Calculated properties

At the r2SCAN level, Na8SrCa(CN2)6 (Pm-3m) shows a theoretical bandgap energy of 3.72 eV.
At the HSE06+D3 level, hexagonal ordered W0.25Mo0.75Se2 (P-6m2, no. 187) shows a theoretical bandgap energy of 1.12 eV.
When TiO2 (P42/mnm) is measured, the band gap is 3.0 eV (rutile). According to HSE06+D3, rutile TiO2 (P42/mnm, no. 136) has a theoretical bandgap energy of 3.47 eV.
According to r2SCAN, trigonal In3O2 (P-3m1, no. 164) has a theoretical bandgap energy of 0.00 eV.
At the HSE06 level, orthorhombic RbGdTi2O6 (Cmc21, no. 36) shows a theoretical bandgap energy of 4.51 eV.
At the HSE06 level, cubic Zn2O(TeO3) (P213, no. 198) shows a theoretical bandgap energy of 4.31 eV.
At the r2SCAN level, Zr2Co6B (Fm-3m) shows a theoretical bandgap energy of 0.00 eV.
At the HSE06 level, monoclinic Bi3SbSe3 (P21/m, no. 11) (remark: without spin-orbit coupling) shows a theoretical bandgap energy of 0.69 eV.
Experimentally, CaMg2N2 (P-3m1) has a band gap of 3.25 eV (powder, optical reflectance). At the GW (G0W0 from r²SCAN) level, trigonal CaMg2N2 (P-3m1, no. 164) (start: r²SCAN) shows a theoretical bandgap energy of 3.79 eV.
At the HSE06 level, Zr4O5N2 (Fmm2) shows a theoretical bandgap energy of 4.04 eV.
According to r²SCANh, monoclinic MgZnWO4F2 (P2/c, no. 13) has a theoretical bandgap energy of 4.42 eV.
According to rev-vdW-DF2, Cs2Au3 (Immm) has a theoretical bandgap energy of 0.00 eV.
According to r2SCAN, monoclinic Y5Ga2Pb13 (P2/m, no. 10) has a theoretical bandgap energy of 0.00 eV.
At the HSE06 level, rhombohedral NaLuMg6S8 (R3m, no. 160) shows a theoretical bandgap energy of 3.79 eV.
At the HSE06 level, tetragonal ordered Mg0.5Zn0.5Te (I-42d, no. 122) shows a theoretical bandgap energy of 2.72 eV.
At the HSE06 level, GeMoO4 (C2/m) shows a theoretical bandgap energy of 1.33 eV.
According to r2SCAN, V3W (Fm-3m) has a theoretical bandgap energy of 0.00 eV.
At the r2SCAN level, K3O (R-3c) shows a theoretical bandgap energy of 0.00 eV.
According to HSE06, rhombohedral Rb2Er(SeO3)F3 (R3m, no. 160) (remark: 4f levels left out) has a theoretical bandgap energy of 6.46 eV.
According to HSE06, trigonal Bi3Mg6InAl2Te6 (P31m, no. 157) has a theoretical bandgap energy of 0.94 eV.
According to r²SCANh, monoclinic Hg5Zn7S12 (C2, no. 5) has a theoretical bandgap energy of 1.82 eV.
At the DD-RSH-CAM with spin-orbit coupling level, orthorhombic Sb2S5 (Ama2, no. 40) shows a theoretical bandgap energy of 2.14 eV.
At the r2SCAN level, tetragonal AgCdIn2 (P4/mmm, no. 123) shows a theoretical bandgap energy of 0.00 eV.
According to HSE06, orthorhombic Ti2PoO6 (Pnma, no. 62) has a theoretical bandgap energy of 3.94 eV.
According to HSE06, monoclinic Hg2Sb2O7 (C2/c, no. 15) has a theoretical bandgap energy of 1.63 eV.
According to HSE06, BaGe2O5 (Cmce) has a theoretical bandgap energy of 3.97 eV.
At the HSE06 level, orthorhombic BeGa2GeN4 (Pmn21, no. 31) shows a theoretical bandgap energy of 4.05 eV.
At the GW (G0W0 from r²SCAN) level, rhombohedral HgGa2Si2Se2 (R-3m, no. 166) (start: r²SCAN) shows a theoretical bandgap energy of 1.95 eV.
According to r²SCANh, orthorhombic CaPbTi2O6 (Pmn21, no. 31) has a theoretical bandgap energy of 2.85 eV.
At the HSE06 level, orthorhombic BiAsSe3 (Pnma, no. 62) shows a theoretical bandgap energy of 1.06 eV.
According to HSE06, cubic WSBr (F-43m, no. 216) has a theoretical bandgap energy of 1.93 eV.
At the HSE06 level, tetragonal LiZnGaN2 (P-4m2, no. 115) shows a theoretical bandgap energy of 2.16 eV.